Calculated properties

Compound & Symmetry & measured & Functional & Result \\
\hline
NiPtSi & P-62m & band gap = 0 eV (metallic, no gap) & r2SCAN & calculated band gap 0.00 eV \\
FeIn₂CrO₆ & R3, No. 146 & - & HSE06 & calculated direct gap Eg^dir 3.45 eV; crystallographic density Dx 6.41 g/cm^3; energy relative to competing phases 53 meV/atom \\